intermetallic Hf3Ni4 [#139] by BEEF-vdW => ΔHf -0.37 eV/atom
corundum-type Mg4Ta2O9 [#165], -1% biaxial strain in the (11-20) plane by PBEsol => mean atomic volume 10.6 Å³/atom; vs experimental value: unstrained Mg4Ta2O9 (P-3c1): volume = 10.82 Å³/atom (diffraction)